La2 O4 (#12) by hybrid DFT (HSE06) → phonon thermal conductivity along a at 300 K from the BTE with HSE06 force constants 8.74 W/m-K, κph,b (300 K, HSE06 BTE) 8.56 W/m-K, BTE-predicted c-direction phonon thermal conductivity κph at 300 K in HSE06 6.12 W/m-K, phonon mean free path at 50% cumulative lattice thermal conductivity at 300 K (BTE, HSE06) 28.4 nm, mean lattice contribution to the thermal conductivity at 300 K with all elements monoisotopic (Boltzmann equation, HSE06) 7.90 W/m-K, 4ph share of the total scattering rate of heat-carrying phonons at 300 K (HSE06 phonon BTE) 4.9 %
Ca2PbSi3O9 (P-1) by hybrid DFT (HSE06) → phonon thermal conductivity along a at 300 K from the BTE with HSE06 force constants 1.79 W/m-K, κph,b (300 K, HSE06 BTE) 1.71 W/m-K, BTE-predicted c-direction phonon thermal conductivity κph at 300 K in HSE06 1.54 W/m-K, phonon mean free path at 50% cumulative lattice thermal conductivity at 300 K (BTE, HSE06) 20.8 nm, mean lattice contribution to the thermal conductivity at 300 K with all elements monoisotopic (Boltzmann equation, HSE06) 1.73 W/m-K, 4ph share of the total scattering rate of heat-carrying phonons at 300 K (HSE06 phonon BTE) 8.7 %
magnesium metaborate (#15) by hybrid DFT (HSE06) → phonon thermal conductivity along a at 300 K from the BTE with HSE06 force constants 14.20 W/m-K, κph,b (300 K, HSE06 BTE) 18.07 W/m-K, BTE-predicted c-direction phonon thermal conductivity κph at 300 K in HSE06 28.31 W/m-K, phonon mean free path at 50% cumulative lattice thermal conductivity at 300 K (BTE, HSE06) 29.6 nm, mean lattice contribution to the thermal conductivity at 300 K with all elements monoisotopic (Boltzmann equation, HSE06) 19.80 W/m-K, 4ph share of the total scattering rate of heat-carrying phonons at 300 K (HSE06 phonon BTE) 7.4 %
scheelite-type strontium molybdate(VI) by hybrid DFT (HSE06) → phonon thermal conductivity along a at 300 K from the BTE with HSE06 force constants 3.18 W/m-K, κph,b (300 K, HSE06 BTE) 3.18 W/m-K, BTE-predicted c-direction phonon thermal conductivity κph at 300 K in HSE06 2.75 W/m-K, phonon mean free path at 50% cumulative lattice thermal conductivity at 300 K (BTE, HSE06) 11.6 nm, mean lattice contribution to the thermal conductivity at 300 K with all elements monoisotopic (Boltzmann equation, HSE06) 3.09 W/m-K, 4ph share of the total scattering rate of heat-carrying phonons at 300 K (HSE06 phonon BTE) 9.6 % [lab value: thermal conductivity 4.04 W/(m K) (in the basal plane, 295 K, quoted from Flournoy and Brixner 1965), thermal conductivity 0.041 W/(cm K) (scheelite, single crystal, along c)]
Cd1 N2 Zr1 (#156) by hybrid DFT (HSE06) → phonon thermal conductivity along a at 300 K from the BTE with HSE06 force constants 8.79 W/m-K, κph,b (300 K, HSE06 BTE) 8.79 W/m-K, BTE-predicted c-direction phonon thermal conductivity κph at 300 K in HSE06 6.09 W/m-K, phonon mean free path at 50% cumulative lattice thermal conductivity at 300 K (BTE, HSE06) 18.8 nm, mean lattice contribution to the thermal conductivity at 300 K with all elements monoisotopic (Boltzmann equation, HSE06) 8.03 W/m-K, 4ph share of the total scattering rate of heat-carrying phonons at 300 K (HSE06 phonon BTE) 8.2 %
Be1 Te2 Zn1 (#115) by hybrid DFT (HSE06) → phonon thermal conductivity along a at 300 K from the BTE with HSE06 force constants 21.64 W/m-K, κph,b (300 K, HSE06 BTE) 21.64 W/m-K, BTE-predicted c-direction phonon thermal conductivity κph at 300 K in HSE06 18.03 W/m-K, phonon mean free path at 50% cumulative lattice thermal conductivity at 300 K (BTE, HSE06) 114.5 nm, mean lattice contribution to the thermal conductivity at 300 K with all elements monoisotopic (Boltzmann equation, HSE06) 22.40 W/m-K, 4ph share of the total scattering rate of heat-carrying phonons at 300 K (HSE06 phonon BTE) 11.0 %
strontianite (strontium carbonate) (#62) by hybrid DFT (HSE06) → phonon thermal conductivity along a at 300 K from the BTE with HSE06 force constants 2.52 W/m-K, κph,b (300 K, HSE06 BTE) 2.56 W/m-K, BTE-predicted c-direction phonon thermal conductivity κph at 300 K in HSE06 2.50 W/m-K, phonon mean free path at 50% cumulative lattice thermal conductivity at 300 K (BTE, HSE06) 10.1 nm, mean lattice contribution to the thermal conductivity at 300 K with all elements monoisotopic (Boltzmann equation, HSE06) 2.55 W/m-K, 4ph share of the total scattering rate of heat-carrying phonons at 300 K (HSE06 phonon BTE) 16.7 % [lab value: thermal conductivity 1.34 W/(m K) (polycrystal, 99% dense, 304 K, steady state)]
Tm2Sn2O7 (Fd-3m) by hybrid DFT (HSE06) → phonon thermal conductivity along a at 300 K from the BTE with HSE06 force constants 2.32 W/m-K, κph,b (300 K, HSE06 BTE) 2.32 W/m-K, BTE-predicted c-direction phonon thermal conductivity κph at 300 K in HSE06 2.32 W/m-K, phonon mean free path at 50% cumulative lattice thermal conductivity at 300 K (BTE, HSE06) 17.1 nm, mean lattice contribution to the thermal conductivity at 300 K with all elements monoisotopic (Boltzmann equation, HSE06) 2.33 W/m-K, 4ph share of the total scattering rate of heat-carrying phonons at 300 K (HSE06 phonon BTE) 16.2 %
Au1 O2 Sc1 (#166) by hybrid DFT (HSE06) → phonon thermal conductivity along a at 300 K from the BTE with HSE06 force constants 17.70 W/m-K, κph,b (300 K, HSE06 BTE) 17.70 W/m-K, BTE-predicted c-direction phonon thermal conductivity κph at 300 K in HSE06 28.74 W/m-K, phonon mean free path at 50% cumulative lattice thermal conductivity at 300 K (BTE, HSE06) 68.0 nm, mean lattice contribution to the thermal conductivity at 300 K with all elements monoisotopic (Boltzmann equation, HSE06) 21.39 W/m-K, 4ph share of the total scattering rate of heat-carrying phonons at 300 K (HSE06 phonon BTE) 13.2 %
Ga1 In1 N2 (#26) by hybrid DFT (HSE06) → phonon thermal conductivity along a at 300 K from the BTE with HSE06 force constants 92.77 W/m-K, κph,b (300 K, HSE06 BTE) 67.85 W/m-K, BTE-predicted c-direction phonon thermal conductivity κph at 300 K in HSE06 75.30 W/m-K, phonon mean free path at 50% cumulative lattice thermal conductivity at 300 K (BTE, HSE06) 313.0 nm, mean lattice contribution to the thermal conductivity at 300 K with all elements monoisotopic (Boltzmann equation, HSE06) 83.12 W/m-K, 4ph share of the total scattering rate of heat-carrying phonons at 300 K (HSE06 phonon BTE) 4.5 %
B1 ytterbium(II) telluride by hybrid DFT (HSE06) → phonon thermal conductivity along a at 300 K from the BTE with HSE06 force constants 6.97 W/m-K, κph,b (300 K, HSE06 BTE) 6.97 W/m-K, BTE-predicted c-direction phonon thermal conductivity κph at 300 K in HSE06 6.97 W/m-K, phonon mean free path at 50% cumulative lattice thermal conductivity at 300 K (BTE, HSE06) 27.5 nm, mean lattice contribution to the thermal conductivity at 300 K with all elements monoisotopic (Boltzmann equation, HSE06) 7.06 W/m-K, 4ph share of the total scattering rate of heat-carrying phonons at 300 K (HSE06 phonon BTE) 16.5 % [lab value: thermal conductivity 2.01 W/(m K) (300 K, lattice part, approximate)]
Bi4 O7 (#2) by hybrid DFT (HSE06) → phonon thermal conductivity along a at 300 K from the BTE with HSE06 force constants 0.91 W/m-K, κph,b (300 K, HSE06 BTE) 0.79 W/m-K, BTE-predicted c-direction phonon thermal conductivity κph at 300 K in HSE06 1.30 W/m-K, phonon mean free path at 50% cumulative lattice thermal conductivity at 300 K (BTE, HSE06) 1.7 nm, mean lattice contribution to the thermal conductivity at 300 K with all elements monoisotopic (Boltzmann equation, HSE06) 1.00 W/m-K, 4ph share of the total scattering rate of heat-carrying phonons at 300 K (HSE06 phonon BTE) 26.8 %
Al1 Cd1 S1 Sb1 (#160) by hybrid DFT (HSE06) → phonon thermal conductivity along a at 300 K from the BTE with HSE06 force constants 10.40 W/m-K, κph,b (300 K, HSE06 BTE) 10.40 W/m-K, BTE-predicted c-direction phonon thermal conductivity κph at 300 K in HSE06 9.29 W/m-K, phonon mean free path at 50% cumulative lattice thermal conductivity at 300 K (BTE, HSE06) 134.6 nm, mean lattice contribution to the thermal conductivity at 300 K with all elements monoisotopic (Boltzmann equation, HSE06) 10.23 W/m-K, 4ph share of the total scattering rate of heat-carrying phonons at 300 K (HSE06 phonon BTE) 15.2 %
karrooite (MgTi2O5) (Cmcm) by hybrid DFT (HSE06) → phonon thermal conductivity along a at 300 K from the BTE with HSE06 force constants 10.94 W/m-K, κph,b (300 K, HSE06 BTE) 9.15 W/m-K, BTE-predicted c-direction phonon thermal conductivity κph at 300 K in HSE06 9.70 W/m-K, phonon mean free path at 50% cumulative lattice thermal conductivity at 300 K (BTE, HSE06) 72.9 nm, mean lattice contribution to the thermal conductivity at 300 K with all elements monoisotopic (Boltzmann equation, HSE06) 9.97 W/m-K, 4ph share of the total scattering rate of heat-carrying phonons at 300 K (HSE06 phonon BTE) 6.9 %
Hg1 Mg1 Te2 (#160) by hybrid DFT (HSE06) → phonon thermal conductivity along a at 300 K from the BTE with HSE06 force constants 2.79 W/m-K, κph,b (300 K, HSE06 BTE) 2.79 W/m-K, BTE-predicted c-direction phonon thermal conductivity κph at 300 K in HSE06 2.01 W/m-K, phonon mean free path at 50% cumulative lattice thermal conductivity at 300 K (BTE, HSE06) 58.1 nm, mean lattice contribution to the thermal conductivity at 300 K with all elements monoisotopic (Boltzmann equation, HSE06) 2.55 W/m-K, 4ph share of the total scattering rate of heat-carrying phonons at 300 K (HSE06 phonon BTE) 28.2 %
grossite (monocalcium dialuminate) by hybrid DFT (HSE06) → phonon thermal conductivity along a at 300 K from the BTE with HSE06 force constants 8.92 W/m-K, κph,b (300 K, HSE06 BTE) 8.21 W/m-K, BTE-predicted c-direction phonon thermal conductivity κph at 300 K in HSE06 11.85 W/m-K, phonon mean free path at 50% cumulative lattice thermal conductivity at 300 K (BTE, HSE06) 42.0 nm, mean lattice contribution to the thermal conductivity at 300 K with all elements monoisotopic (Boltzmann equation, HSE06) 9.82 W/m-K, 4ph share of the total scattering rate of heat-carrying phonons at 300 K (HSE06 phonon BTE) 6.5 %